Q: What does DFT-PBE give for a (010) slab of Hg₃Se₂Te (Imm2) (slab thickness = 6.8 Å)?
A: The ionization energy is 5.12 eV.

Q: What does DFT-PBEsol give for a (100) slab of Ba₂PbAs₂ (Cmc2₁) (slab thickness = 4.5 Å)?
A: The ionization energy is 2.57 eV.

Q: What does HSE06@PBE give for a (111) slab of SrH₂ (Fm-3m) (slab thickness = 6.8 Å)?
A: The ionization energy is 4.98 eV.

Task: estimate the rev-vdW-DF2 result for a 2D sheet of α-GeSe (2-layer stack).
Answer: ionization energy 4.71 eV
When GeSe (orthorhombic (GeS-type, Pnma)) is measured, the ionisation energy is 5.47 eV (photoemission).